First-principles data

crystal, symmetry, method, remark, result, observed
kyawthuite (BiO₄Sb), -, r²SCANh, -, length of lattice vector a 12.029 Å; cell parameter along the b axis 4.897 Å; unit-cell parameter c 5.487 Å; lattice parameter β 104.84 °, "b = 4.878 Å (single crystal, single-crystal XRD, on the paper's own axes)"
InSb2Se4Br, C2/m, BLYP, it relaxed far from the starting structure, heat of formation -0.39 eV per atom, -